At the r2SCAN level, Sc3GaAl2N6 (space group #8) shows a V/N of 12.2 Å³ per atom. At the MACE-MPA-0 (machine-learned potential) level, Ag2InSeS2 (space group #9) (+3% biaxial strain parallel to (001), zero out-of-plane strain) shows a total energy per atom referenced to zero strain of 14.45 meV per atom and an average in-plane stress (tensile positive) of 2.791 GPa. According to PBE0, SrBi2S4 (space group #63) has a calculated direct gap E_g,dir of 2.172 eV and a median energy of optical excitations of 4.704 eV. At the PET-OMat-S (machine-learned potential) level, Y2Co2In (space group #127) shows a G_VRH of 36.46 GPa, an aggregate Young's modulus Y (VRH) of 94.39 GPa, a C11 of 115.1 GPa, a C12 of 42.48 GPa, a C13 of 66.66 GPa and a C33 of 110.8 GPa. At the HSE12s level, ordered Hf2Fe2CuRhAl0.5In1.5 (space group #42) (ε_biax = -0.5% in the (001) plane) shows a density of electronic states g(E) within roughly 0.4 eV on either side of the Fermi level of 0.248 states/eV per atom, a DOS spin polarization near E_F of 11.50 % and a largest on-site spin moment of 2.899 Bohr magnetons. According to r²SCAN50, SrNa2S2 (space group #164) (in the SrAg2S2 lattice) has a calculated E_gap of 6.95 eV. At the PET-OMat-S+D3(BJ) (machine-learned potential) level, ordered Mg2SI1.5Br0.5 (space group #8) (in the Mg4Se2I3Br lattice) shows a bulk elastic modulus of 15 GPa. At the PBEsol level, Cs2CoF5 (space group #123) shows a density of electronic states g(E) within roughly 0.4 eV on either side of the Fermi level of 0.507 states/eV per atom, a G_VRH of 11.64 GPa, an aggregate Young's modulus Y (VRH) of 30.15 GPa, a largest on-site spin moment of 2.992 Bohr magnetons and a ν (Hill average) of 0.295. At the PBEsol level, Bi2Ge3O9 (space group #176) shows a V/N of 14.9 Å³ per atom. Experimentally, Bi2Ge3O9 (P63/m) has a volume of 14.86 Å³/atom (diffraction). At the PBEsol level, Ti3SiB (space group #63) (in the Ti3SiC lattice) shows a Debye temperature (elastic) of 656.7 K. At the HSE12s level, MgSc2Rh (space group P4/mmm) (remark: doubtful) shows a density of electronic states g(E) within roughly 0.2 eV on either side of the Fermi level of 0.562 states/eV per atom and an average Fermi velocity of 3.670 10⁵ m/s. At the LDA level, powellite (CaMoO4) shows a calculated direct gap E_g,dir of 3.506 eV. Measurements on it find a band gap of 3.79 eV (tetragonal scheelite, powder, UV-vis diffuse reflectance). At the LDA level, ordered TiP0.5Sb0.5 (space group #194) shows a calculated E_gap of 0.00 eV. According to PBEsol, Fe2Co3Pt (space group #164) (under uniaxial strain of +2.4% in the [0001] direction) has a mean lateral strain ε_lat of -0.501 %. At the LDA level, Hf2FeIr2NiAl2 (space group #115) shows a total magnetic moment per atom of 0.00 μ_B/atom. According to rVV10, C18H10Cl2N2O4 (space group #14) (at p = 1.5 GPa) has a V/N of 9.4 Å³ per atom. Experimentally, C18H10Cl2N2O4 (P21/c) at ambient pressure has a volume of 10.73 Å³/atom (305 K, diffraction). According to PBEsol, HfZrSi4C6 (space group Cm) (-1% biaxial strain in the (001) plane) has a V/N of 11.9 Å³ per atom. At the r2SCAN level, ordered Ti0.75Zr0.25Ru (space group #12) shows a ΔE_f of -0.78 eV atom⁻¹. According to r2SCAN, Pd5CuCd4 (space group #123) has a unit-cell edge length a of 3.050 Å, a lattice constant c of 17.50 Å, a ρ_calc of 10.66 g/cm³, a nearest-neighbor distance averaged over all atoms of 2.757 Å, a d_min(Pd–first shell) of 2.602 Å and a d_max from Pd to its first coordination shell of 3.050 Å. According to PET-MAD-S 1.6+D3(BJ) (machine-learned potential), C12H16NiO2S8 (space group #2) (at p = 4 GPa) has a V/N of 9.9 Å³ per atom. In experiments on C12H16NiO2S8 (P-1) at ambient pressure, the volume is 12.35 Å³/atom (150 K, diffraction). According to r²SCAN+D3(BJ), C2H4N4 (space group P21/c) has a b lattice parameter of 12.14 Å, a lattice constant c of 9.141 Å, a ρ_calc of 1.375 g/cm³, a nearest-neighbor distance averaged over all atoms of 1.112 Å, a lattice parameter β (conventional cell) of 90.80 degrees and a d_min(H–first shell) of 1.027 Å. In the lab, it shows a = 3.787, b = 12.409, c = 9.118 Å (single crystal, 200 K, single-crystal X-ray diffraction, on the paper's own axes). According to PBEsol, Cd3S2Se (space group #115) has a ΔE_f of -0.60 eV atom⁻¹. According to PBEsol, ordered Ga0.25Al0.75P (space group #25) has a lowest zone-centre optic mode frequency (negative when imaginary) of 99.49 cm^-1, a mean clamped-ion dielectric constant of 8.886 and a zero-frequency electronic refractive index (directional average) of 2.981. According to PBEsol+DMFT, ZrFeCo4 (space group #216) (-3.6% biaxial strain parallel to (001), zero out-of-plane strain) has a highest long-lived on-site d-electron moment in the paramagnetic (PM) phase of 2.410 Bohr magnetons and a largest equal-time local magnetic moment of any d shell of 2.663 Bohr magnetons.